Calculated properties

| Compound | Symmetry | Case | Method | Remark | Result | experimental value |
|---|---|---|---|---|---|---|
| TaNiSi2 | Pmn21 | (100) surface, 6.1 Å film | rev-vdW-DF2 | - | work function 4.7 eV | - |
| Mg3ZnO4 | P4/mmm | (110) surface, 8.5 Å film | PBE | doubtful: it includes the strain energy of another functional's geometry | surface energy 0.9 J/m2 | - |
| monoclinic IrCoGeSi(100) | No. 4 | 13.8 Å slab | PBEsol | - | density of states within about 0.2 eV of the Fermi level 0.656 states/eV per atom | - |
| cubic perovskite BaRuO3 | Pm-3m | Na substituting for Ba, 1 in 7 | PBEsol | - | substitution energy 3.2 eV | - |
| trigonal Si3Ge2Sn(11-20) | No. 156 | 4.1 Å layer with hydrogen surface passivation | RPBE | - | ionization potential 5.0 eV | - |
| triclinic Al3InP2O10 | No. 1 | - | SevenNet-l3i5+D3(BJ) (machine-learned potential) | - | transverse speed of sound in a polycrystal 4.086 km/s; elastic Debye temperature 616.6 K | - |
| BeZrB | P-6m2 | (11-20) surface, 6.8 Å film | LDA | - | density of states within about 0.2 eV of the Fermi level 0.611 states/eV per atom | - |
| ε-cobalt monosilicide(001) | - | 11.0 Å slab | MS2 | doubtful: it includes the strain energy of another functional's geometry | surface energy 2.3 J/m2 | - |
| trigonal WMoS2Se2 | No. 164 | Nb(W) defect, site fraction 1/6 | PBE+D3(BJ) | - | substitution energy -0.9 eV | - |
| monoclinic InAlPAs | No. 6 | V(P)^× defect (site 1 of 3), 24-atom supercell | mBJ | doubtful | net spin moment of the cell 0.037 μB; largest spin moment on one atom 0.003 μB | - |
| orthorhombic Ta2CSe | No. 44 | - | PET-OMat-S (machine-learned potential) | - | shear modulus (Hill average) 125.9 GPa; Young's modulus (Hill average) 313.8 GPa; Poisson's ratio (Hill average) 0.246; longitudinal speed of sound in a polycrystal 5.399 km/s; transverse speed of sound in a polycrystal 3.132 km/s; elastic Debye temperature 422.9 K | - |
| cubic barium zirconate | No. 221 | - | PBE | - | volume 15 Å³/atom | volume 14.73 Å³/atom (diffraction) |